formula & space group & theory & calculated energy gap [eV] & observed \\
\hline
orthorhombic HgCa2O3 & #71 & DFT-LDA & 0.63 & - \\
orthorhombic Sn2IrCa & #63 & BEEF-vdW & 0.00 & - \\
hexagonal beta-CuCNS & - & GLLB-SC & 3.93 & band gap = 3.6 eV \\
monoclinic C14H24Si2 & #12 & optB88-vdW & 4.61 & - \\